Computed values

ZnMg2C3N6 (space group C2/m) (under 16 GPa) was studied in rev-vdW-DF2, where its mean atomic volume equals 9 A^3/atom. Pb2ZnBeSb2As2 (space group P1) was studied in PET-MAD-S 1.6 (machine-learned potential), where its mean atomic volume equals 28 A^3/atom. CoLa (space group R-3m) was studied in MS-PBEl, where its mean atomic volume equals 26 A^3/atom. zinc-blende indium nitride (biaxial ε_∥ = -1.5%, (110) plane) was studied in HSE06, where its mean atomic volume equals 15 A^3/atom. Measurements on unstrained InN (P63mc) find a volume of 15.39 Å³/atom (diffraction).